Computed values

crystal & symmetry & system & functional & remark & volume [Å³ per atom] & experiment \\
\hline
Sc$_6$Cu$_4$AlIn & Fmmm, orthorhombic & - & DFT (PBEsol) & doubtful: it relaxed to a cell whose proportions differ from the given one's by over 8% & 17.9 & - \\
Fe$_6$InSb & P4/mmm, tetragonal & +1.2% biaxial strain in the (001) plane & DFT (PBEsol) & - & 13.2 & - \\
BeZn$_3$TeS$_3$ & Ima2, orthorhombic & - & DFT (PBEsol) & - & 19.9 & - \\
C2H6S6 & P21/c & - & r2SCAN+D3(BJ) & - & 16.5 & - \\
MgScAl$_6$ & P4/mmm, tetragonal & -0.5% biaxial strain in the (001) plane & DFT (r2SCAN) & - & 17.0 & - \\
TiNi6Si & P4/mmm & - & PET-OMat-S (machine-learned potential) & - & 11.2 & - \\
double perovskite LiLa$_2$OsO$_6$ & - & - & DFT (PBEsol) & - & 12.3 & - \\
C$_{10}$H$_{18}$Br$_2$N$_4$S$_2$Sn & P-1, triclinic & at 1 GPa & r2SCAN+D3(BJ) & - & 10.4 & C10H18Br2N4S2Sn (P-1) at ambient pressure: volume 11.75 Å³/atom (293 K, diffraction) \\
Fe$_5$BGe$_2$ & I4/mcm, tetragonal & +2% biaxial strain in the (100) plane & DFT (PBEsol) & - & 11.1 & - \\
Rh$_2$Pd$_2$SbAs & P4mm, tetragonal & - & hybrid DFT (HSE06) & - & 16.4 & - \\
lime (CaO) & - & -1.2% uniaxial strain along [110] & DFT (r2SCAN) & - & 13.7 & unstrained CaO (Fm-3m): volume 13.97 Å³/atom (293 K, diffraction) \\
BN & F-43m, cubic & - & PET-OMAD-S+D3(BJ) (machine-learned potential) & - & 5.8 & volume 5.91 Å³/atom (diffraction) \\